First-principles data

HSE06@PBE run on Mg4InNbO8 (I-4) finished: theoretical VBM–CBM gap = 4.2 eV
PBE run on Ba2OI2 (Cmmm), +2% uniaxial strain along [010] finished: theoretical VBM–CBM gap = 2.6 eV
r2SCAN+rVV10 run on hexagonal Au2AgSn (No. 187), +0.8% (0001) biaxial strain finished: theoretical VBM–CBM gap = 0.0 eV
PBEsol run on cubic WC finished: theoretical VBM–CBM gap = 0.0 eV; vs observed: band gap = 0 eV (cubic, a metal, no gap)
HSE06@PBE run on Ge4SSe3 (Pm), -1% uniaxial strain along [010] (remark: doubtful: the step to a band edge, which was taken from another method's bands, may not hold here) finished: theoretical VBM–CBM gap = 1.3 eV; vs observed: GeS0.25Se0.75 (alloy, Pnma): band gap = 1.27 eV (nanostructure, diffuse reflectance)
r2SCAN run on monoclinic ordered Zr0.25Ti0.75Si0.75Ge0.25 (No. 6) finished: theoretical VBM–CBM gap = 0.0 eV
WC run on Au3Ag2Cu2Al2 (P3m1) finished: theoretical VBM–CBM gap = 0.0 eV
PBEsol run on GaAlAsSb (R3m), +1.5% shear strain between [1-100] and [11-20] finished: theoretical VBM–CBM gap = 0.3 eV
HSE06@PBE run on Y2Ga2AlInN6 (P1) finished: theoretical VBM–CBM gap = 3.5 eV
HSE06@PBE run on rhombohedral ordered PbS0.5Se0.5 (No. 166), under 2 GPa pressure (remark: doubtful: the step to a band edge, which was taken from another method's bands, may not hold here) finished: theoretical VBM–CBM gap = 0.6 eV; vs observed: PbS0.5Se0.5 (alloy, Fm-3m) at ambient pressure: band gap = 0.33 eV (300 K)
PBE run on HfNbP2 (P-6m2), +0.75% uniaxial strain along [1-100] finished: theoretical VBM–CBM gap = 0.0 eV
vdW-DF-cx run on tetragonal MgZn2Sn3O6 (No. 99) finished: theoretical VBM–CBM gap = 0.0 eV